* Mo2 Te8 Ti1 W1 in Pm, 2D sheet, thickness of 2 layers: vdW-DF2 (remark: doubtful) vacuum work function 5.00 eV
* Co1 Ni1 in P6̄m2, (112̄0) face, 7.3 Å thin film: PET-OMat-S (machine-learned potential) γ_surf 2.52 J/m^2
* Rb4WSeO6 in P3: PET-OMat-S+D3(BJ) (machine-learned potential) Voigt–Reuss–Hill shear modulus 5.68 GPa, Young's modulus (Voigt–Reuss–Hill average) 15.75 GPa, C11 39.90 GPa, C12 19.47 GPa, C13 16.12 GPa, C33 28.28 GPa
* Ga5 In3 Se8 in Cm: PET-OMAD-S+D3(BJ) (machine-learned potential) E_form -0.47 eV/atom
* Bi1 Br3 Ga1 La2 in P4/mmm: GGA-PBEsol mean atomic volume 32.4 Å³/atom
* O4 Si1 Zr1 in C2: PET-OMat-S (machine-learned potential) mean atomic volume 16.8 Å³/atom; vs expt.: O4 Si1 Zr1 (I41/amd): volume = 10.93 Å³/atom (diffraction)
* Ge2 S3 Sn2 Te1 in Pm: DFT-LDA calculated minimum vertical band gap 0.469 eV
* Hf1 N1 Ti1 in Cmmm, neutral Va_{Ti}, supercell size: 24 atoms, reference: pure elements: PET-OMat-S (machine-learned potential) E_form 3.49 eV
* stannite Cu₂MnSnS₄ in I4̄2m, Mg_{Cu}, x_Mg = 25%: GGA-PBE lattice parameter along the a axis 5.586 Å, c-axis length 11.03 Å, mean distance between the dopant and its 4 nearest neighbours 2.462 Å, lattice volume change on a per-atom basis 4.005 %
* Al1 In1 N2 in Cm: mBJ calculated maximum bandgap in the neighbourhood of the Fermi energy 2.120 eV, calculated HOMO-LUMO gap 2.120 eV; vs expt.: Al0.5In0.5N (alloy, wurtzite, P63mc): optical gap = 2.56 eV (film, sputtered on sapphire, degenerate n-type 10^20-10^21 cm-3, Burstein-Moss shifted)
* In2SeS in R3m, sheet, 3 layers: PBE+D3(BJ) energy of cleavage 0.31 J/m^2
* O5 Ta2 in Cmmm: LAK (remark: doubtful: it includes the strain energy of another functional's geometry) E_form -3.21 eV/atom; vs expt.: O5 Ta2 (phase not stated): formation enthalpy = -2091.6 kJ/mol (298 K)
* S1 Te1 W1 in P6₃mc, 2D sheet, 1 monolayer: DFT-LDA (remark: doubtful) E_vac − E_VBM 4.61 eV
* Hf1 S1 Te3 W1, Ta_{Hf} in a sheet, x_Ta = 16.7%: GGA-PBE (remark: doubtful) vacuum work function 4.80 eV
* Fe1 Ni1 Si2 in Pmn2₁, (010) face, 10.6 Å thin film: DFT-LDA (remark: doubtful: it includes the strain energy of another functional's geometry) γ_surf 3.44 J/m^2
* Al1 Ga4 In2 O12 Sc1 in P1: MACE-MPA-0 (machine-learned potential) incompressibility 130 GPa
* Au1 Rb1 in Pm3̄m, Zn_{Au}, 1/16 substitution: RPBE (remark: doubtful) net spin magnetisation per cell 0.171 μ_B, maximum site-projected spin moment 0.037 μ_B
* tetrataenite (NiFe), (110) face, 8.7 Å thin film: GGA-PBEsol vacuum work function 4.73 eV
* TiGe2O6 in C2, (001) surface, 17.6 Å film: GGA-PBE average nearest-neighbor distance 1.766 Å, slab thickness between the outermost nuclei 14.87 Å
* Co2 Ni1 Si6 in P3̄m1: GGA-PBEsol E_form -0.57 eV/atom
* As2 Ga1 In4 Sb3 in R3m: GGA-PBE (remark: doubtful) C44 19.10 GPa, isotropic Poisson ratio (VRH) 0.296, calculated Vickers hardness (empirical relation) 2.927 GPa, speed of sound (longitudinal, polycrystalline) 3.544 km/s, vt (polycrystal) 1.909 km/s, Debye characteristic temperature from elastic data 198.6 K
* As2 Ge1 K2 in C2/c, Se_{As}, 1/12 substitution: r²SCAN (remark: doubtful: this method may have relaxed the cell to another structure than the given one) maximum site-projected spin moment 0.141 μ_B
* L12 Fe₃Pd, (111) face, 8.6 Å thin film: GGA-PBE density of states within about 0.2 eV of the Fermi energy 1.235 states/eV per atom, spin polarisation of the electronic states near the Fermi level -74.78 %
* Cr in Im3̄m, (001) face, 4.2 Å thin film: r²SCAN (remark: doubtful) density of states within about 0.2 eV of the Fermi energy 0.807 states/eV per atom, spin polarisation of the electronic states near the Fermi level 68.80 %, maximum site-projected spin moment 3.207 μ_B